[PBEsol] W3Ag (Pm-3m, #221): density of states within about 0.2 eV of the Fermi energy = 0.553 states/eV per atom, mean Fermi speed = 6.330 10⁵ m/s, ħω_p (directional average) = 6.476 eV, ρ0λ averaged over transport directions = 8.152 10⁻¹⁶ Ω m²
[r2SCAN] B1 hafnium mononitride, uniaxial strain ∥ [001]: +2%: density of states within about 0.2 eV of the Fermi energy = 0.303 states/eV per atom, mean Fermi speed = 10.86 10⁵ m/s, ħω_p (directional average) = 9.238 eV, in-plane Drude plasma frequency = 9.333 eV, intraband plasma frequency ωp (E ∥ c) = 9.045 eV, ρ0λ averaged over transport directions = 6.665 10⁻¹⁶ Ω m² [measured: HfN (Fm-3m): plasma energy = 8.01 eV (film, 295 K, Drude-Lorentz fit to published optical spectra)]
[PBE] PbGaSiH (P3m1): density of states within about 0.2 eV of the Fermi energy = 0.222 states/eV per atom, mean Fermi speed = 5.590 10⁵ m/s
[LDA] AlB2-type HfB2 (P6/mmm): density of states within about 0.2 eV of the Fermi energy = 0.102 states/eV per atom
[MS2] LaCu2 (P6/mmm, #191), same cell size and shape as LaGa2: density of states within about 0.2 eV of the Fermi energy = 0.720 states/eV per atom, mean Fermi speed = 4.478 10⁵ m/s
[WC] NaZn2 (Fd-3m, #227): density of states within about 0.2 eV of the Fermi energy = 0.310 states/eV per atom
[LDA] LiIrGa2 (Fm-3m): density of states within about 0.2 eV of the Fermi energy = 0.379 states/eV per atom, mean Fermi speed = 8.265 10⁵ m/s, isotropic shear modulus μ (Hill approximation) = 43.57 GPa, E_Hill = 119.2 GPa, elastic tensor component C11 = 167.9 GPa, elastic tensor component C12 = 141.4 GPa
[PBE] elemental silver (Ag) (Fm-3m, #225), at 20 GPa: density of states within about 0.2 eV of the Fermi energy = 0.239 states/eV per atom, mean Fermi speed = 14.93 10⁵ m/s
[PBE] 211 MAX phase vanadium aluminum carbide: density of states within about 0.2 eV of the Fermi energy = 0.581 states/eV per atom
[RPBE] purple gold (AuAl2): density of states within about 0.2 eV of the Fermi energy = 0.303 states/eV per atom, mean Fermi speed = 10.89 10⁵ m/s, ħω_p (directional average) = 7.603 eV, ρ0λ averaged over transport directions = 10.14 10⁻¹⁶ Ω m²
[PBEsol] iridium dioxide (IrO2) (P42/mnm, #136): density of states within about 0.2 eV of the Fermi energy = 0.468 states/eV per atom, ħω_p (directional average) = 3.958 eV, in-plane Drude plasma frequency = 4.273 eV, intraband plasma frequency ωp (E ∥ c) = 3.237 eV, ρ0λ averaged over transport directions = 11.82 10⁻¹⁶ Ω m², ρλ perpendicular to the c-axis = 10.56 10⁻¹⁶ Ω m²
[LDA] CoNiSi2 (P4/mmm, #123): density of states within about 0.2 eV of the Fermi energy = 0.506 states/eV per atom, mean Fermi speed = 4.225 10⁵ m/s
[PBEsol] WTaC2 (Imm2, #44), same cell size and shape as WMoC2: density of states within about 0.2 eV of the Fermi energy = 0.541 states/eV per atom, mean Fermi speed = 3.579 10⁵ m/s, ħω_p (directional average) = 4.772 eV, ρ0λ averaged over transport directions = 9.296 10⁻¹⁶ Ω m²
[SCAN] fluorite-type titanium dihydride, at 1.5 GPa: density of states within about 0.2 eV of the Fermi energy = 0.537 states/eV per atom, mean Fermi speed = 2.006 10⁵ m/s
[r2SCAN] AlB2-type titanium diboride (P6/mmm, #191): density of states within about 0.2 eV of the Fermi energy = 0.129 states/eV per atom, ħω_p (directional average) = 3.757 eV, in-plane Drude plasma frequency = 3.842 eV, intraband plasma frequency ωp (E ∥ c) = 3.580 eV, ρ0λ averaged over transport directions = 22.28 10⁻¹⁶ Ω m², ρλ perpendicular to the c-axis = 20.58 10⁻¹⁶ Ω m²
[WC] B2 CaTl: density of states within about 0.2 eV of the Fermi energy = 0.474 states/eV per atom, mean Fermi speed = 9.309 10⁵ m/s
[revPBE] rock-salt HgS (Fm-3m): density of states within about 0.2 eV of the Fermi energy = 0.434 states/eV per atom, mean Fermi speed = 5.549 10⁵ m/s
[PBE] Al2NP (P-4m2): density of states within about 0.2 eV of the Fermi energy = 0.091 states/eV per atom
[RPBE] HfMo2 (Fd-3m): density of states within about 0.2 eV of the Fermi energy = 0.537 states/eV per atom
[r2SCAN] alpha-gallium, strained +1.8% in shear between [010] and [001]: density of states within about 0.2 eV of the Fermi energy = 0.173 states/eV per atom, mean Fermi speed = 8.526 10⁵ m/s, ħω_p (directional average) = 5.550 eV, ρ0λ averaged over transport directions = 20.05 10⁻¹⁶ Ω m², ΔE vs. the undeformed cell = 0.953 meV/atom, stress in shear = 0.879 GPa
[r2SCAN] LuLi (Pm-3m, #221): density of states within about 0.2 eV of the Fermi energy = 0.894 states/eV per atom, mean Fermi speed = 3.752 10⁵ m/s, isotropic shear modulus μ (Hill approximation) = 22.19 GPa, E_Hill = 54.79 GPa, elastic tensor component C11 = 53.68 GPa, elastic tensor component C12 = 24.81 GPa
[r2SCAN] Ti2InC MAX phase, +1% isotropic strain within the (0001) plane: density of states within about 0.2 eV of the Fermi energy = 0.294 states/eV per atom, ΔE vs. the undeformed cell = 3.227 meV/atom, ⟨σ∥⟩ (tension positive) = 3.378 GPa
[PBEsol] CaNi2Ge2 (I4/mmm, #139): density of states within about 0.2 eV of the Fermi energy = 0.613 states/eV per atom, isotropic shear modulus μ (Hill approximation) = 41.35 GPa, E_Hill = 108.9 GPa, elastic tensor component C11 = 167.5 GPa, elastic tensor component C12 = 43.45 GPa, elastic tensor component C13 = 79.30 GPa
[r2SCAN] nickel disilicide (NiSi2) (Fm-3m, #225), at 10 GPa: density of states within about 0.2 eV of the Fermi energy = 0.260 states/eV per atom, mean Fermi speed = 6.347 10⁵ m/s, ħω_p (directional average) = 5.209 eV, ρ0λ averaged over transport directions = 14.48 10⁻¹⁶ Ω m² [measured: NiSi2 (Fm-3m) at ambient pressure: plasma energy = 4.6 eV]